Calculated properties

At the HSE06 hybrid DFT level, a (0001) slab of Co2 Si3 (≈9 Å thick, Si → Al substitution at the outermost Si sites) shows a calculated energy gap of 0.00 eV. At the r2SCAN+rVV10 level, the Au1 Co1 In2 Sb2(11-20) surface in R-3m, rhombohedral (film thickness 4.4 Å) shows a calculated energy gap of 0.00 eV. According to HSE06 hybrid DFT, the As1 Be2 P1 Sr1(1 0 0) surface in I4mm, tetragonal (film thickness 3.7 Å) (remark: doubtful: the cells may differ in a second way, such as a distortion that only some of them made, so their differences needn't come from the stated change) has a calculated energy gap of 2.09 eV. At the HSE06 hybrid DFT level, a (110) slab of Ag1 Au8 Pd2 (thickness ≈ 8 Å, indices referred to the ordered cell, Cu substituted for the outermost Au) shows a calculated energy gap of 0.00 eV. According to r2SCAN+rVV10, V1 W8 in I4/mmm, tetragonal has a calculated energy gap of 0.00 eV. At the r2SCAN meta-GGA level, Zr4PtAg in P4/mmm shows a calculated energy gap of 0.00 eV. At the HSE06 hybrid DFT level, TiCoAl in P63/mmc shows a calculated energy gap of 0.00 eV. According to LC-ωPBE, Br3 I1 Mg1 Rb2 in C2/m, monoclinic has a calculated energy gap of 9.48 eV. According to DFT-LDA, a sheet of MoTe2 in P-6m2 (2 layers) has a calculated energy gap of 0.99 eV. In experiments on MoTe2 (1H hexagonal monolayer, P63/mmc), the band gap is 1.9 eV (monolayer, film, 9 K, scanning tunneling spectroscopy). According to HSE06 hybrid DFT, Nb5 Ta4 W1 in Amm2, orthorhombic has a calculated energy gap of 0.00 eV. According to HSE06 hybrid DFT, the (110) surface of ScPtGaAl in Cmc21 (11.5 Å film) has a calculated energy gap of 0.00 eV. According to DFT-LDA, the Mg1 Mn1 Si1(1 0 0) surface in P4/nmm, tetragonal (film thickness 3.8 Å) has a calculated energy gap of 0.00 eV. At the HISS+SOC level, the (110) surface of half-Heusler LiZnAs in F-43m (4.2 Å film) shows a calculated energy gap of 2.36 eV. Experimentally, bulk LiZnAs (F-43m) has a band gap of 1.5 eV (direct). According to HSE06 hybrid DFT, a (010) slab of Fe5 Ni1 (thickness ≈ 15 Å, indexed as {110} in the underlying cubic cell) (remark: not the ground state) has a calculated energy gap of 0.00 eV. According to HSEsol, a (010) film of CaMgO2 (about 9 Å thick) has a calculated energy gap of 4.31 eV. According to DFT (PBEsol), the In1 Ti4(0 1 0) surface in Immm, orthorhombic (film thickness 3.9 Å) has a calculated energy gap of 0.00 eV.